Calculations on 211 MAX phase vanadium aluminium carbide (under biaxial strain of -0.5% in the (11-20) plane) with r2SCAN yield a density of states N(E) averaged over approximately EF ± 0.2 eV of 0.539 states/eV per atom, an E_strain of 0.755 meV/atom and a half-trace of the in-plane stress tensor (compression negative) of -2.065 GPa.
Calculations on the palladium silver oxide PdAgO2 (#12) with MACE-MPA-0 (machine-learned potential) yield a mean atomic volume of 14.5 A^3/atom.
Calculations on Sc2SbSe (#160) (lattice parameters set to Sc2SbTe values) with PBEsol+SOC yield a calculated band gap of 0.00 eV.
With PBEsol, we obtain for intermetallic Ti4RhCu (#65) a density of states N(E) averaged over approximately EF ± 0.2 eV of 0.528 states/eV per atom, a G_VRH of 69.16 GPa, an aggregate Young's modulus Y (VRH) of 180.9 GPa, an isotropic Poisson ratio (VRH) of 0.308, a longitudinal sound speed in the polycrystalline material of 6.117 km s⁻¹ and a polycrystalline transverse sound velocity of 3.222 km s⁻¹.
With PET-OMat-S (machine-learned potential), we obtain for intermetallic Au2AgNiIn2 (#5) ((010)-plane biaxial strain: +3%, cell clamped out of plane) (remark: without LO-TO splitting) a top zone-centre optical mode of 176 1/cm.
Calculations on dolomite CaMgC2O6 with r2SCAN yield a mean atomic volume of 10.6 A^3/atom. Experiment gives CaMgC2O6 (R-3) a volume of 10.67 Å³/atom (diffraction).
With PET-MAD-S 1.6 (machine-learned potential), we obtain for A15 Cr3Pt (pressurized to 6 GPa) a lowest ω_opt(Γ) (< 0 if imaginary) of 36.64 1/cm.
With PBEsol, we obtain for the strontium nickel phosphide Sr2Ni3P4 (#115) a mean atomic volume of 16.2 A^3/atom.